First-principles data

Within GW (G0W0 from HSE06), Hg substituting for Au in KAuSe [Cmcm] (1 in 8) (remark: doubtful) is found to have a theoretical widest band gap in the vicinity of the Fermi level of 1.482 eV. Within GLLB-SC, As_{N} in Y3NO3 [R-3m, No. 166] (1/4 substitution) is found to have a theoretical widest band gap in the vicinity of the Fermi level of 3.487 eV and a theoretical electronic gap between occupied and empty levels of 3.487 eV. In experiments on HfS3 (P21/m), the band gap is 1.95 eV. Within r2SCAN0, HfS3 [P21/m, No. 11] is found to have a theoretical widest band gap in the vicinity of the Fermi level of 2.875 eV and a theoretical electronic gap between occupied and empty levels of 2.875 eV. Within DFT-r2SCAN, Sb_{S} in Ba2SH2 [P-3m1, No. 164] (1/6 substitution) (remark: doubtful: two programs disagree under PBEsol) is found to have a theoretical widest band gap in the vicinity of the Fermi level of 0.891 eV. Ga3P2As [C2/m, No. 12] was studied in DFT-PBEsol, where its theoretical widest band gap in the vicinity of the Fermi level equals 0.456 eV and its theoretical electronic gap between occupied and empty levels equals 0.456 eV. Cu substituting for Mg in Ca2MgO3 [P-3m1] (1 in 4) was studied in DFT-HSE06 (remark: doubtful), where its theoretical widest band gap in the vicinity of the Fermi level equals 2.680 eV. Within DFT-r2SCAN, Ni_{Co} in CoAsO4 [Pnc2, No. 30] (1/4 substitution) is found to have a theoretical widest band gap in the vicinity of the Fermi level of 0.786 eV and a theoretical electronic gap between occupied and empty levels of 0.000 eV. Within DFT-HSE06, Zn5CdS6 [Cm, No. 8] is found to have a theoretical widest band gap in the vicinity of the Fermi level of 3.079 eV and a theoretical electronic gap between occupied and empty levels of 3.079 eV. Within DFT-HSE06, Pb7S5SeTe [Imm2, No. 44] is found to have a theoretical widest band gap in the vicinity of the Fermi level of 0.663 eV and a theoretical electronic gap between occupied and empty levels of 0.663 eV. Within DD-PBE0, Ga6In2Se7S [P3m1, No. 156] is found to have a theoretical widest band gap in the vicinity of the Fermi level of 1.586 eV and a theoretical electronic gap between occupied and empty levels of 1.586 eV. AgScSrSeTe2 [Cmcm, No. 63] was studied in HISS, where its theoretical widest band gap in the vicinity of the Fermi level equals 1.671 eV and its theoretical electronic gap between occupied and empty levels equals 1.671 eV. Neutral Se_{Te} (site 2 of 3) in Hg6SeTe5 [P2, No. 3] (24-atom supercell) was studied in r2SCAN0, where its theoretical widest band gap in the vicinity of the Fermi level equals 2.212 eV and its theoretical electronic gap between occupied and empty levels equals 2.212 eV.